## Pt8SnGe in C2/m
DFT (PBEsol) results
ΔE$_{f}$: -0.17 eV per atom

## Zr$_{2}$Si$_{2}$TeSe in P4mm, tetragonal
DFT (r2SCAN) results
elastic stiffness constant C$_{33}$: 34.94 GPa
elastic stiffness constant C$_{44}$: 44.79 GPa
Hill-averaged Poisson ratio: 0.157
longitudinal wave velocity of the polycrystalline aggregate: 4.508 km/s
v$_{t}$ (polycrystal): 2.876 km/s
elastic-constant Debye temperature T$_{D}$: 341.6 K

## BiSeO in I4/mmm, tetragonal
hybrid DFT (HSE06) results
unit-cell parameter a: 3.979 angstrom
lattice parameter c: 15.52 angstrom
volumetric mass density: 8.217 g/cm³
average nearest-neighbour interatomic distance: 2.344 angstrom
shortest center-to-vertex distance in the Se coordination polyhedron: 2.334 angstrom
maximum first-shell Se–neighbour separation r$_{max}$: 2.334 angstrom

## WC-type ZrS in P-6m2, +2% biaxial strain in the (10-10) plane
GFN1-xTB (tight binding) results
remark: without LO-TO splitting
highest Γ-point phonon frequency: 194 cm^-1

## MnP-type tungsten phosphide, biaxially strained by +2% in the (010) plane, cell otherwise fixed
DFT (PBEsol) results
computed electronic band gap: 0.00 eV
experimental value: unstrained WP (B31, Pnma): band gap = 0 eV (a metal, no gap)

## VCo$_{3}$Al$_{2}$ in P4/mmm, tetragonal, under uniaxial strain of -2.4% in the [001] direction
PET-OMat-S (machine-learned potential) results
remark: without LO-TO splitting
highest Γ-point phonon frequency: 368 cm^-1

## NaYSeTe in R3m, rhombohedral
DFT (PBEsol) results
remark: without LO-TO splitting
highest Γ-point phonon frequency: 202 cm^-1

## CdZn$_{3}$Se$_{4}$ in R3m, rhombohedral, biaxial ε$_{∥}$ = -2.4%, (11-20) plane
hybrid DFT (HSE06) results
V/N: 23.9 Å3/atom

## CoPdNi$_{4}$ in P3m1, trigonal
DFT (PBEsol) results
v$_{t}$ (polycrystal): 3.192 km/s
elastic-constant Debye temperature T$_{D}$: 474.2 K

## NaFeO3 in R-3c
DFT (r2SCAN) results
remark: not the ground state; doubtful: the gap is so narrow that the bands may be inverted
effective mass of electrons: 0.54 m_0

## BaAg2Pb2 in I4/mmm
PET-OMAD-S (machine-learned potential) results
remark: without LO-TO splitting
highest Γ-point phonon frequency: 128 cm^-1

## B2 CoGa in Pm-3m, cubic
PET-OMAD-S (machine-learned potential) results
V/N: 11.5 Å3/atom
experimental value: volume = 11.92 Å³/atom (diffraction)

## Mn$_{5}$Si in Cmmm, orthorhombic
DFT (PBEsol) results
longitudinal wave velocity of the polycrystalline aggregate: 6.973 km/s
v$_{t}$ (polycrystal): 3.409 km/s
elastic-constant Debye temperature T$_{D}$: 519.1 K

## NbSe$_{2}$H in R3m, rhombohedral
HSE06+D3 results
V/N: 16.6 Å3/atom

## NiSnO2 in P63/mmc
hybrid DFT (HSE06) results
remark: not the ground state
electronic density of states near the Fermi level (within about 0.2 eV): 0.041 states/eV per atom
spin polarization P close to the Fermi level: 70.57 %
shear modulus (VRH average): 71.51 GPa
Hill-averaged Young's modulus: 184.6 GPa
elastic stiffness constant C$_{11}$: 209.5 GPa
elastic stiffness constant C$_{12}$: 85.69 GPa

## HfSnPt$_{2}$Se$_{8}$ in P2/m, monoclinic, under uniaxial strain of -2.4% in the [100] direction
rVV10 results
V/N: 24.2 Å3/atom

## Ga$_{2}$SiSe in I-42d, tetragonal, biaxial ε$_{∥}$ = +0.5%, (100) plane
r2SCAN0 results
computed min. direct gap: 2.656 eV

## ZnTl$_{2}$SnAs$_{4}$ in I-42m, tetragonal
DFT (PBEsol) results
V/N: 27.5 Å3/atom

## Cu$_{2}$IrHg in P4/mmm, tetragonal, lattice fixed to that of Cu$_{2}$IrZn
hybrid DFT (HSE06) results
computed electronic band gap: 0.00 eV

## IrPS in P213
GW (G0W0@HSE06) results
computed min. direct gap: 3.333 eV

## VTiCN in R-3m, rhombohedral
hybrid DFT (HSE06) results
electronic density of states near the Fermi level (within about 0.2 eV): 0.331 states/eV per atom

## TaIrCu in Imm2, orthorhombic
DFT (r2SCAN) results
ΔE$_{f}$: -0.39 eV per atom

## Hf$_{2}$SnS$_{4}$Te$_{2}$ in Cm, monoclinic
r2SCAN+D3(BJ) results
mean separation ⟨d⟩ between tellurium and its 3 closest neighbors: 2.909 angstrom

## MgZrCo$_{4}$ in F-43m, cubic
hybrid DFT (HSE06) results
V/N: 14.3 Å3/atom